Calculated properties

Cu2ZnGeSe4 (space group I-4), -0.75% biaxial strain in the (001) plane by DFT (PBEsol) => mean atomic volume 21.4 Å^3/atom [experimental value: unstrained Cu2ZnGeSe4 (I-42m): volume 21.73 Å³/atom (diffraction)]
MgSnSeTe (space group P-6m2), at a pressure of 1 GPa by r2SCAN+rVV10 => electronic DOS in a window of about ±0.2 eV centered on the Fermi energy 0.507 states/eV per atom
Ti2PtPdSi2 (space group Pmn21), +2% biaxial strain in the (100) plane by PET-OMAD-S (machine-learned potential) => total energy per atom referenced to zero strain 8.024 meV/atom, average in-plane normal stress (+ tensile, − compressive) 4.396 GPa
Ca2OsH6 (space group Fm-3m) by DFT (PBEsol) => mean atomic volume 10.1 Å^3/atom
Co3Fe (space group Pm-3m) by DFT (PBEsol) => electronic DOS in a window of about ±0.2 eV centered on the Fermi energy 1.053 states/eV per atom, average band velocity magnitude at EF 3.090 10⁵ m/s, electron spin polarization in an energy window around EF -66.13 %, largest local spin magnetic moment μ_spin 2.627 μB
Pb4Se3Te (space group C2/m), (100) biaxial strain, ε∥ = +1.5%, ε⊥ = 0 by DFT (PBE) (remark: doubtful: the gap is so narrow that the bands may be inverted) => electron effective mass 0.11 mₑ
TiTaO4 (space group Pmn2_1) by DFT (PBEsol) => calculated energy gap 0.00 eV
rutile vanadium(IV) oxide (space group P4_2/mnm), +3% strain along [100], no Poisson relaxation by DFT (PBEsol) => electronic DOS in a window of about ±0.2 eV centered on the Fermi energy 0.530 states/eV per atom, electron spin polarization in an energy window around EF 84.97 %, largest local spin magnetic moment μ_spin 0.811 μB, total energy per atom referenced to zero strain 8.552 meV/atom, uniaxial stress (tension positive) 9.437 GPa
Sc2RuAlO6 (space group I4/m) by HSE03 => largest local spin magnetic moment μ_spin 0.591 μB
Ti4MoC5 (space group R-3m), +1% uniaxial strain along [0001] by DFT (PBE) => average lateral strain -0.220 %
AlSc4N5 (space group I4/m) by DFT (PBEsol) => G_Hill 161.7 GPa, aggregate Young's modulus Y (VRH) 388.9 GPa, single-crystal elastic constant C11 422.4 GPa, single-crystal elastic constant C12 119.7 GPa, single-crystal elastic constant C13 116.7 GPa
tetragonal SrTiO3 (space group I4/mcm), -2% biaxial strain in the (001) plane by PBE0 => calculated lowest direct band-gap energy E_dir 4.234 eV [experimental value: unstrained SrTiO3 (perovskite, I4/mcm): band gap 3.26 eV (single crystal, 3 K, optical absorption)]